compound; symmetry; system; theory; remark; result; observed
Ru6Ga5Al; Pmmm; neutral Ru vacancy (next to 8 Ga), 24-atom cell, from the pure elements; PBE; -; formation energy E_f 0.45 eV; -
löllingite (As2Fe); -; -; MACE-MPA-0 (machine-learned potential); -; mean atomic volume 14.9 Å^3/atom; volume = 15.24 Å³/atom (diffraction)
Cd4Mg3ZnSe3Te5; Pm; -; r2SCAN; -; "D_calc 4.879 g/cm³; mean nearest-neighbor separation 2.659 Å; lattice parameter a 7.690 Å; b 4.457 Å; lattice constant c 14.75 Å; lattice angle β of the conventional cell 99.97 deg"; -
BrClCu2; P-4m2, tetragonal; -; HSEsol; -; theoretical electronic band gap 2.21 eV; -
BaFe2O8P2; P-1, triclinic; (100) slab, 8.1 Å film; PBE; -; "mean nearest-neighbor separation 1.713 Å; extent of the slab's atomic coordinates along the surface normal 7.204 Å; separation of the closest pair of atoms 1.525 Å"; -
CdPtSc2Zn2; Amm2, orthorhombic; -; PBE; -; density of states within about 0.4 eV of the Fermi energy 0.749 states/eV per atom; -
L11 CuNi; -; neutral v(Cu), 32-atom cell, Cu-rich; PBEsol; -; formation energy E_f 1.49 eV; -
Hf2S3Se; Cm, monoclinic; 2D slab, 1 layer; r2SCAN+rVV10; -; EA 5.12 eV; -
AlAs3Ga2; P-4m2, tetragonal; neutral Al(i), 24-atom cell, from the pure elements; vdW-DF2; doubtful: it includes the strain energy of another functional's geometry; formation energy E_f 3.87 eV; -
ω-B2W; -; -; PBEsol; -; density of states within about 0.4 eV of the Fermi energy 0.270 states/eV per atom; -
O6Pb2TiZr; Imm2, orthorhombic; -; PBE; -; mean atomic volume 13.9 Å^3/atom; -
GaInO14Sc2Si4; C2, monoclinic; -; SevenNet-l3i5 (machine-learned potential); -; "isotropic shear modulus μ (Hill approximation) 63.00 GPa; Hill-averaged Young's modulus 166.1 GPa; highest zone-center phonon frequency of the computed cell 1108 cm^-1; mixing energy relative to ScInSi2O7 and ScGaSi2O7 in the C2 structure 7.231 meV atom⁻¹"; -
WMn; Cmmm; -; PBEsol; -; "density of states within about 0.2 eV of the Fermi energy 0.877 states/eV per atom; mean magnitude of the group velocity on the Fermi surface 4.474 10⁵ m/s; spin polarization near EF 38.40 %; maximum spin magnetic moment on a single atom 1.442 Bohr magnetons"; -
BiRb3; -; (0001)-cut slab, about 12 Å thick, with Na for the outermost Rb; PBE; -; "mean nearest-neighbor separation 3.643 Å; thickness between the outermost atoms 8.602 Å; distance from a substituted site to the nearest host atom in the film 3.486 Å"; -
Au2Nb3; -; (001)-cut slab, about 8 Å thick, with Zn for the outermost Au; PBE; -; theoretical electronic band gap 0.00 eV; -
As2Ga5Sb3; R3m, rhombohedral; (11-20) slab, 6.4 Å film; PBE; -; surface energy γ 0.47 J/m2; -
BiNb2SbS4; P-3m1; P substituting for S (site 2 of 2), 1 in 16; PBEsol; doubtful: it includes the strain energy of another functional's geometry; energy of substitution 1.34 eV; -
Cd3Hg2Te5; I-4m2, tetragonal; -; PBEsol; -; mean atomic volume 34.6 Å^3/atom; -
AlGa3O6; R3, rhombohedral; -; PBEsol; -; theoretical electronic band gap 3.30 eV; Al0.5Ga1.5O3 (alloy, monoclinic beta, C2/m): band gap = 5.15 eV (film, XPS energy loss onset)
CNTiV; R3m, rhombohedral; Sn(Ti), 14.3% Sn; PBEsol; -; density of states within about 0.4 eV of the Fermi energy 0.432 states/eV per atom; -
YGa2; P6/mmm; neutral Ga-on-Y antisite, 24-atom cell, Ga-rich; PBE; -; formation energy E_f 1.31 eV; -
MnP-type NiSi; Pnma; (100) surface, 15.3 Å film; PBEsol; -; "mean nearest-neighbor separation 2.262 Å; extent of the slab's atomic coordinates along the surface normal 14.38 Å; separation of the closest pair of atoms 2.220 Å"; -
CoFe4; I4/m, tetragonal; -; PBEsol; -; mean atomic volume 11.0 Å^3/atom; -
InGaSe2; P-3m1; -; PBE+D3(BJ); -; bulk modulus 28 GPa; -
zinc-blende BP; -; (110) slab, 6.4 Å film; HSE06; -; theoretical electronic band gap 1.36 eV; bulk BP (F-43m): band gap = 2.0 eV (300 K)
rhombohedral LaGaO3; R-3c; -; LDA; -; mean atomic volume 11.5 Å^3/atom; volume = 11.91 Å³/atom (diffraction)
Pt2GeSi; -; (100) film, about 7 Å thick (on the ordered crystal's own axes); PBEsol; -; "lattice parameter a 5.707 Å; b 6.015 Å; mean nearest-neighbor separation 2.403 Å; thickness between the outermost atoms 5.794 Å"; -
antifluorite K2S; -; As(S), 1 in 8; PBE0; doubtful; theoretical maximum gap around the Fermi energy 1.955 eV; -
As3Be2PSi2; Pm, monoclinic; -; SevenNet-l3i5 (machine-learned potential); -; "isotropic shear modulus μ (Hill approximation) 37.74 GPa; Hill-averaged Young's modulus 97.62 GPa; highest zone-center phonon frequency of the computed cell 556.5 cm^-1; mixing energy relative to BeSiP2 and BeSiAs2 in the R3m structure 10.56 meV atom⁻¹"; -
MgS8Y4Zn; F-43m, cubic; -; rev-vdW-DF2; -; formation enthalpy -1.95 eV per atom; -
MgIn2S4; Fd-3m; -; PET-MAD-S 1.6 (machine-learned potential); -; highest zone-center phonon frequency of the computed cell 358.4 cm^-1; -
AlIn2P2Sb; Imm2, orthorhombic; (010) slab, 8.6 Å film; LDA; -; surface energy γ 0.74 J/m2; -